r²SCAN gives orthorhombic IrO₃Sr₂ [Immm, no. 71] a density of 7.59 g/cm³, an energy above competing phases of 97 meV/atom, a cohesive energy of 5.40 eV/atom and a states at Fermi level of 0.25 per eV per atom.
As measured, ClLiO4 (Pnma) has a formation enthalpy of -381 kJ/mol (298.15 K, evaluated thermochemical table). r²SCAN predicts that orthorhombic ClLiO₄ [Pnma, no. 62] has a formation energy of -0.65 eV per atom.
r²SCAN+rVV10 gives MgNiFeSnSe4 [P-4m2] a volume of 21.7 Å³ per atom.
G₀W₀@r²SCAN, before the exciton predicts that B3P3N8 [Cc] has a theoretical band gap by G0W0, before the exciton of 5.70 eV.
r²SCAN predicts that monoclinic SiSn₂ [P2₁/c, no. 14] has a formation energy of 0.04 eV per atom.
r²SCAN+U+rVV10 gives FeNb2O7 [P-1] a theoretical band gap of 2.61 eV.
r²SCAN gives MgFe3Al2 [P-3m1] (no spin) a volume of 12.3 Å³ per atom.
r²SCAN predicts that tetragonal H₂N₂O₄Si₃ [I4̄2m, no. 121] has an electronic permittivity of 2.15.